According to AM05, Cu2PbS2 (I4/mmm, No. 139) has a theoretical lowest direct bandgap of 0.206 eV.
According to DFT (PBEsol), AuCuO2Rb2 (C2/m, No. 12) has an average distance from the Rb site to its 3 nearest neighbors of 2.846 angstrom.
According to DFT-LDA, FeLiNbO4 (Imma, No. 74) (under uniaxial strain of +1.2% in the [100] direction) has a cell volume per atom of 11 Å³/atom.
At the revPBE level, B4CoFe7 (Cmm2, No. 35) shows a net spin moment of 1.1 μB per atom.
According to DFT-LDA, Cd3BiNAs2 (P-6m2) has a mean density of states in a window of roughly ±0.2 eV centred on E_F of 0.252 states/eV per atom.
According to DFT (PBE), CoNiCuSn (P21/m) (+0.75% uniaxial strain along [001]) has a mean density of states in a window of roughly ±0.2 eV centred on E_F of 0.977 states/eV per atom, a spin polarisation near the Fermi level of -49.68 %, a max. atomic spin moment m_s of 1.209 μB, an E(ε) − E(0) of 0.286 meV/atom and a uniaxial tensile stress (negative in compression) of 0.980 GPa.
At the DFT (PBEsol) level, AlAs (P63/mmc) shows a cell volume per atom of 22 Å³/atom. When AlAs (F-43m) is measured, the volume is 22.67 Å³/atom (diffraction).
At the PET-OMat-S (machine-learned potential) level, alpha-silicon nitride (biaxially strained by +1% in the (0001) plane) shows a cell volume per atom of 11 Å³/atom. In experiments on unstrained Si3N4 (P31c), the volume is 10.49 Å³/atom (diffraction).
According to r2SCAN+D3(BJ), an ultrathin sheet of BiSbTe3 (remark: doubtful) has a CBM depth below vacuum of 4.3 eV.
According to DFT (PBEsol), delafossite CuInO2 (R-3m) (+0.75% biaxial strain in the (11-20) plane) has an a-axis length of 3.321 angstrom, a lattice parameter c of 17.39 angstrom, a D_calc of 6.358 g/cm^3, a nearest-neighbor distance averaged over all atoms of 1.917 angstrom, a minimum first-shell distance around In of 2.185 angstrom and a maximum distance from In to its first-shell neighbors of 2.198 angstrom. In the lab, unstrained CuInO2 (R-3m) shows a = 3.292, c = 17.388 Å (diffraction).
At the PET-OMAD-S (machine-learned potential) level, BrNa2PPb (Cmmm, No. 65) shows a formation energy from the elements of -0.5 eV/atom.
At the DFT (PBEsol) level, tungsten mononitride (P63mc, No. 186) shows a cell volume per atom of 12 Å³/atom. Measurements on WN (P-6m2) find a volume of 10.23 Å³/atom (diffraction).
According to WC, GaAl2Sb3 (I-4m2) has a theoretical lowest direct bandgap of 0.659 eV.
At the rev-vdW-DF2 level, MoTe4Ti (P-6m2, No. 187) shows a D_calc of 6.937 g/cm^3, a nearest-neighbor distance averaged over all atoms of 2.756 angstrom, an a-axis length of 3.623 angstrom, a lattice parameter c of 13.77 angstrom and an average distance from the Ti site to its 6 nearest neighbors of 2.766 angstrom.
According to DFT (PBEsol), O6Pb2SnTi (P4mm, No. 99) has a theoretical lowest direct bandgap of 2.217 eV.
According to DFT (r2SCAN), O5SnW (Pmc21, No. 26) (remark: doubtful: it includes the strain energy of another functional's geometry) has a formation energy from the elements of -1.9 eV/atom.
At the DFT (PBEsol) level, HZO (Cmmm, No. 65) (4 GPa) shows a maximum distance from O to its first-shell neighbors of 2.085 angstrom and a volume change of -1.764 %.
According to DFT (PBEsol), stannic oxide (C2/c, No. 15) (remark: without LO-TO splitting) has a highest optical phonon frequency at Γ of 841 cm⁻¹. As measured, SnO2 (rutile, P42/mnm) has a highest zone-centre phonon of 777 cm⁻¹ (single crystal, B2g mode).
According to DFT (PBEsol), Al2As3In2P (R3m, No. 160) has a theoretical energy gap of 0.7 eV.
According to DFT (PBEsol), SiV (Amm2, No. 38) has a cell volume per atom of 13 Å³/atom.
According to LAK, LaPd2Sb2 (P4/nmm, No. 129) (remark: doubtful: it includes the strain energy of another functional's geometry) has a formation energy from the elements of -0.8 eV/atom.
According to DFT (PBE), BeCd2S2Se (Imm2, No. 44) has a cell volume per atom of 23 Å³/atom.
According to r2SCAN+D3(BJ), Ba2Hg3O14Pd7 (C2/m, No. 12) (under uniaxial strain of +1.2% in the [001] direction) has a mean density of states in a window of roughly ±0.4 eV centred on E_F of 0.156 states/eV per atom.
According to DFT (PBE), Ba2CoMoO6 (Fm-3m) (at 4.5 GPa) has a net spin moment of 0.3 μB per atom.